Calculated properties

Calculations on Hf3S5Se (space group #156) with PBE+D3(BJ) yield a unit-cell edge length a of 3.618 Å and a cell parameter along the c axis of 17.43 Å.
With PBE, we obtain for the (100) surface of FeB-type TiSi (space group Pnma) (12.9 Å film) a WF of 2.89 eV.
With rSCAN, we obtain for the CsRbCu2O4(010) surface (space group #38) (d_slab = 5.1 Å) an EA of 1.97 eV.
With MACE-MPA-0 (machine-learned potential), we obtain for NaLiTa2O6 (space group R3) an elastic stiffness coefficient c44 of 19.73 GPa, a largest normal-mode wavenumber at the simulation cell's Brillouin-zone center of 791.8 cm-1, a ν_H of 0.281, a longitudinal sound velocity v_l (polycrystalline) of 4.299 km s⁻¹, a S-wave velocity of the polycrystalline material of 2.372 km s⁻¹ and a Debye temperature from elastic constants of 338.9 K.
With PBE+D3(BJ), we obtain for gallium-site zinc in β-GaSe (space group #194) (1 of 16 replaced) a unit-cell edge length a of 3.796 Å, a cell parameter along the c axis of 15.69 Å, an average nearest-neighbor distance at the 4-coordinate dopant site of 2.442 Å and a lattice volume change on a per-atom basis of -0.906 %.
Calculations on silicon-site boron (site 3 of 6) in ordered Si0.5Ge0.5 (space group #1) (1 of 12 replaced) with PET-OMAD-S (machine-learned potential) yield a substitution energy E_sub of 0.54 eV.
Calculations on δ-MoN (space group P63mc) with revPBE yield an average DOS within approximately ±0.4 eV of the Fermi level of 0.403 states/eV per atom.
Calculations on V substituting for Ti in cubic SrTiO3 (space group Pm-3m) (1 in 8) with PBEsol yield a unit-cell edge length a of 3.886 Å, an average nearest-neighbor distance at the 6-coordinate dopant site of 1.908 Å and a lattice volume change on a per-atom basis of -0.736 %.
Calculations on the ferroelectric NaNO2(010) surface (d_slab = 10.8 Å) with PBE0@PBE yield a theoretical band gap of 4.72 eV. In experiments on bulk NaNO2 (Imm2), the optical gap is 3.14 eV (293.15 K, optical absorption edge).
With PBEsol, we obtain for the CaC2-type SrC2(110) surface (d_slab = 11.6 Å) an ionization potential (IP) of 4.63 eV.
With PBEsol, we obtain for a neutral vacant hydrogen site (site 1 of 2) in α-LiH2N (space group #82) (32-atom supercell) a mean outward relaxation of the nearest neighbours around the defect of 0.009 Å and a maximum host-atom displacement of 0.494 Å.
With revPBE, we obtain for the NiAl4(001) surface (space group #87) (d_slab = 7.7 Å) (remark: doubtful: it includes the strain energy of another functional's geometry) a surface energy γ of 0.76 J m⁻².